Calculated properties

Task: estimate the DFT-r2SCAN result for Zn2SiO4 (I-42d).
Answer: bulk modulus 149 GPa

Task: estimate the r2SCAN+rVV10 result for C$_{8}$H$_{8}$O$_{2}$ (P$\bar{1}$, No. 2).
Answer: bulk modulus 14 GPa

Q: What does DFT-r2SCAN give for Sc3CP (Cmcm)?
A: The bulk modulus is 114 GPa.

Q: What does DFT-r2SCAN give for Ag4 Ru1 Sc5 (P4/mmm, No. 123)?
A: The bulk modulus is 98 GPa.

Q: What does r2SCAN+rVV10 give for C$_{10}$H$_{12}$O$_{3}$N$_{2}$ (P1, No. 1)?
A: The bulk modulus is 12 GPa.

Q: What does DFT-r2SCAN give for Ca2 Ge4 Ir1 Pt1 (Amm2, No. 38)?
A: The bulk modulus is 77 GPa.

Task: estimate the DFT-r2SCAN result for Ba2 In6 Pd3 (P$\bar{6}$2m, No. 189).
Answer: bulk modulus 56 GPa

Q: What does r2SCAN+U give for Sr3FeO4F (I4/mcm)?
A: The bulk modulus is 94 GPa.

Q: What does r2SCAN+U give for Fe2 O7 P2 (P$\bar{1}$, No. 2)?
A: The bulk modulus is 110 GPa.

Task: estimate the DFT-r2SCAN result for Ca5Sn2Sb (I4/mcm).
Answer: bulk modulus 37 GPa

Q: What does DFT-r2SCAN give for Au3 Mn1 Pd4 (I4/mmm, No. 139)?
A: The bulk modulus is 162 GPa.

Task: estimate the DFT-r2SCAN result for IrAl6Si2 (P-62m).
Answer: bulk modulus 109 GPa

Q: What does DFT-r2SCAN give for Y3ZnGa (Cmcm)?
A: The bulk modulus is 60 GPa.

Q: What does r2SCAN+rVV10 give for Al1 Ga1 Se3 (Cc, No. 9)?
A: The bulk modulus is 38 GPa.

Q: What does r2SCAN+rVV10 give for Mg2Cd2Te3Se (C2)?
A: The bulk modulus is 43 GPa.

Q: What does r2SCAN+rVV10 give for Eu1 K2 Se5 Si1 (P2$_{1}$/c, No. 14)?
A: The bulk modulus is 29 GPa.

Task: estimate the DFT-r2SCAN result for Al1 Ni1 Ru1 Y2 (Imm2, No. 44).
Answer: bulk modulus 104 GPa

Q: What does DFT-r2SCAN give for B20 CoSi (P213)?
A: The bulk modulus is 247 GPa.
Experimentally, it has a bulk modulus of 207 GPa.

Task: estimate the r2SCAN+rVV10 result for KTlBr2 (P4/mmm).
Answer: bulk modulus 20 GPa

Task: estimate the DFT-r2SCAN result for Au5 Cu1 (Cmmm, No. 65).
Answer: bulk modulus 154 GPa

Task: estimate the DFT-r2SCAN result for Ti3Rh4In (R-3m).
Answer: bulk modulus 177 GPa

Q: What does DFT-r2SCAN give for Hf1 Mg1 Rh4 Sc2 (R$\bar{3}$m, No. 166)?
A: The bulk modulus is 156 GPa.

Q: What does DFT-r2SCAN give for Ni1 Rh1 Ru1 V1 (Pmmm, No. 47)?
A: The bulk modulus is 273 GPa.

Task: estimate the r2SCAN+rVV10 result for Ge1 S1 Sb1 (C2/m, No. 12).
Answer: bulk modulus 28 GPa

Q: What does r2SCAN+rVV10 give for Bi1 Br3 (C2/m, No. 12)?
A: The bulk modulus is 12 GPa.

Q: What does DFT-r2SCAN give for As1 Ge1 Ir2 Sr1 (I4mm, No. 107)?
A: The bulk modulus is 80 GPa.

Q: What does DFT-r2SCAN give for Ta4CoCu (P4/mcc)?
A: The bulk modulus is 219 GPa.

Task: estimate the r2SCAN+rVV10 result for Ba(SCN)Cl·H$_{2}$O (Pnma, No. 62).
Answer: bulk modulus 29 GPa

Task: estimate the DFT-r2SCAN result for La1 P2 Ru2 (I4/mmm, No. 139).
Answer: bulk modulus 126 GPa
Experimentally, it has a bulk modulus of 105 GPa (ThCr2Si2-type tetragonal (uncollapsed), single crystal, high-pressure single-crystal x-ray diffraction).

Q: What does DFT-r2SCAN give for O6 Ru1 Ta1 Zn1 (P4$_{2}$nm, No. 102)?
A: The bulk modulus is 206 GPa.

Task: estimate the DFT-r2SCAN result for ordered Hf$_{0.5}$Ti$_{1.5}$CAs (P3m1, No. 156).
Answer: bulk modulus 178 GPa

Q: What does DFT-r2SCAN give for Al1 Cu7 La2 (P$\bar{4}$m2, No. 115)?
A: The bulk modulus is 92 GPa.